{"formula": "InN", "sg": "F-43m", "xc": "PET-OMat-S (machine-learned potential)", "empirical-model Hv [GPa]": 8.349, "polycrystalline P-wave velocity [km s⁻¹]": 5.398, "transverse elastic wave velocity in the polycrystal [km s⁻¹]": 2.885, "Debye temperature from elastic wave velocities [K]": 379.9, "observed": "InN (P63mc): Vickers hardness 11.2 GPa, Debye temperature 660 K (298 K)"}
{"formula": "zinc-blende GaSb", "sg": "F-43m, no. 216", "xc": "RPBE+D3", "empirical-model Hv [GPa]": 4.464, "polycrystalline P-wave velocity [km s⁻¹]": 4.022, "transverse elastic wave velocity in the polycrystal [km s⁻¹]": 2.344, "Debye temperature from elastic wave velocities [K]": 250.4, "observed": "Knoop hardness 450 kgf/mm², or 4.41 GPa (25 g load, orientation-dependent), longitudinal speed of sound 4.26 km/s (298 K), transverse speed of sound 2.52 km/s, Debye temperature 266 K"}
{"formula": "α-Sn", "xc": "SevenNet-0 (machine-learned potential)", "empirical-model Hv [GPa]": 1.796, "polycrystalline P-wave velocity [km s⁻¹]": 3.127, "transverse elastic wave velocity in the polycrystal [km s⁻¹]": 1.487, "Debye temperature from elastic wave velocities [K]": 149.9, "observed": "Debye temperature 210 K (gray); Sn (I41/amd): Vickers hardness 7.2 kgf/mm² (polycrystal, 99.8% Sn, cast), transverse speed of sound 1670 m/s (298 K, rolled); Sn (phase not stated): longitudinal speed of sound 3.32 km/s (bulk (plate) velocity)"}
{"formula": "In3BP4", "sg": "P-43m, no. 215", "xc": "PET-OMat-S (machine-learned potential)", "empirical-model Hv [GPa]": 5.961, "polycrystalline P-wave velocity [km s⁻¹]": 5.276, "transverse elastic wave velocity in the polycrystal [km s⁻¹]": 2.947, "Debye temperature from elastic wave velocities [K]": 349.2}
{"formula": "In3GaN4", "sg": "P-43m", "xc": "DFT (PBEsol)", "empirical-model Hv [GPa]": 9.280, "polycrystalline P-wave velocity [km s⁻¹]": 5.792, "transverse elastic wave velocity in the polycrystal [km s⁻¹]": 3.013, "Debye temperature from elastic wave velocities [K]": 412.4}
{"formula": "Al2AsP", "sg": "F-43m", "xc": "PET-OMAD-S (machine-learned potential)", "empirical-model Hv [GPa]": 5.849, "polycrystalline P-wave velocity [km s⁻¹]": 6.442, "transverse elastic wave velocity in the polycrystal [km s⁻¹]": 3.554, "Debye temperature from elastic wave velocities [K]": 423.1}
{"formula": "ordered Ga0.25Al0.75N", "sg": "P-43m, no. 215", "xc": "SevenNet-l3i5 (machine-learned potential)", "empirical-model Hv [GPa]": 16.12, "polycrystalline P-wave velocity [km s⁻¹]": 9.176, "transverse elastic wave velocity in the polycrystal [km s⁻¹]": 5.206, "Debye temperature from elastic wave velocities [K]": 777.4}
{"formula": "AlP", "sg": "Pa-3", "xc": "GFN1-xTB (tight binding)", "empirical-model Hv [GPa]": 5.417, "polycrystalline P-wave velocity [km s⁻¹]": 6.852, "transverse elastic wave velocity in the polycrystal [km s⁻¹]": 3.853, "Debye temperature from elastic wave velocities [K]": 470.9, "observed": "AlP (F-43m): microindentation hardness 5.5 GPa, Debye temperature 687 K (300 K)"}
{"formula": "ordered In0.75Ga0.25Sb", "sg": "P-43m, no. 215", "xc": "DFT (PBE)", "remark": "doubtful", "empirical-model Hv [GPa]": 2.759, "polycrystalline P-wave velocity [km s⁻¹]": 3.418, "transverse elastic wave velocity in the polycrystal [km s⁻¹]": 1.844, "Debye temperature from elastic wave velocities [K]": 187.7}
{"formula": "SiC7", "sg": "P-43m, no. 215", "xc": "PET-MAD-S 1.6 (machine-learned potential)", "empirical-model Hv [GPa]": 53.99, "polycrystalline P-wave velocity [km s⁻¹]": 15.73, "transverse elastic wave velocity in the polycrystal [km s⁻¹]": 10.27, "Debye temperature from elastic wave velocities [K]": 1763}
{"formula": "zinc-blende Sn0.5Ge0.5", "xc": "MACE-MPA-0 (machine-learned potential)", "empirical-model Hv [GPa]": 2.892, "polycrystalline P-wave velocity [km s⁻¹]": 3.732, "transverse elastic wave velocity in the polycrystal [km s⁻¹]": 1.853, "Debye temperature from elastic wave velocities [K]": 202.7}
{"formula": "ordered Sn0.625Si0.375", "sg": "P-43m, no. 215", "xc": "PET-OMat-S (machine-learned potential)", "empirical-model Hv [GPa]": 4.610, "polycrystalline P-wave velocity [km s⁻¹]": 4.306, "transverse elastic wave velocity in the polycrystal [km s⁻¹]": 2.553, "Debye temperature from elastic wave velocities [K]": 270.8}
{"formula": "zinc-blende GaP", "sg": "F-43m, no. 216", "xc": "PET-OMat-S+D3(BJ) (machine-learned potential)", "empirical-model Hv [GPa]": 7.732, "polycrystalline P-wave velocity [km s⁻¹]": 6.024, "transverse elastic wave velocity in the polycrystal [km s⁻¹]": 3.515, "Debye temperature from elastic wave velocities [K]": 426.4, "observed": "Knoop hardness 945 kgf/mm² (zincblende), longitudinal speed of sound 6.32 km/s (298 K), transverse speed of sound 3.75 km/s, Debye temperature 435 K"}
{"formula": "ordered InAs0.75P0.25", "sg": "P-43m, no. 215", "xc": "DFT (PBEsol)", "empirical-model Hv [GPa]": 4.136, "polycrystalline P-wave velocity [km s⁻¹]": 4.192, "transverse elastic wave velocity in the polycrystal [km s⁻¹]": 2.253, "Debye temperature from elastic wave velocities [K]": 248.1}
{"formula": "Si", "sg": "Ia-3", "xc": "EDIP (force field)", "empirical-model Hv [GPa]": 2.115, "polycrystalline P-wave velocity [km s⁻¹]": 7.502, "transverse elastic wave velocity in the polycrystal [km s⁻¹]": 2.370, "Debye temperature from elastic wave velocities [K]": 302.7, "observed": "Debye temperature 517 K (polycrystal, calorimetric, low-temperature heat capacity); Si (Fd-3m): Vickers hardness 12 GPa, longitudinal speed of sound 9.1 km/s, transverse speed of sound 5.84 km/s (approximate, anisotropic)"}
{"formula": "ordered Si0.875Ge0.125", "sg": "P-43m, no. 215", "xc": "PET-OMat-S (machine-learned potential)", "empirical-model Hv [GPa]": 8.886, "polycrystalline P-wave velocity [km s⁻¹]": 7.765, "transverse elastic wave velocity in the polycrystal [km s⁻¹]": 4.677, "Debye temperature from elastic wave velocities [K]": 560.1}